## Ga5AlP6 (gallium aluminum phosphide) (No. 8), (010) facet, film 5.8 angstroms in thickness
HSE06@PBE results
electron affinity: 4.91 eV

## YLuO3 (yttrium lutetium oxide) (No. 12)
DFT-r2SCAN results
mean electronic relative permittivity: 4.167
long-wavelength refractive index (mean over directions): 2.041

## (100) Ge2Si surface (No. 74), hydrogen-terminated film, 7.9 Å thick
DFT-r2SCAN results
ionization energy: 4.64 eV

## TiNbAlC (P-6m2)
DFT (LDA) results
density of states within about 0.4 eV of the Fermi level: 0.362 states/eV per atom

## beta-N4Si3 (No. 176)
DFT-PBE results
volume: 10.7 Å³/atom
experiment: volume = 10.39 Å³/atom (150 K, diffraction)

## (010) BiSbTe4 surface (No. 12), film 6.9 angstroms in thickness
DFT-r2SCAN results
calculated band gap: 0.00 eV

## Bi2S3Sb2SeTe2, neutral Te monovacancy (V_Te) (next to 2 Bi and 4 Sb) in a sheet, 20-atom simulation cell, with respect to the elemental phases
DFT-PBE results
remark: doubtful
defect formation energy: 1.54 eV

## Fe (No. 139), substitutional Mn (Mn_Fe), site fraction 1/32
DFT-PBE results
lattice constant a: 2.425 Å
lattice constant c: 3.663 Å
mean distance from the doped site to its 12 nearest neighbours: 2.486 Å
change in volume per atom: -0.066 %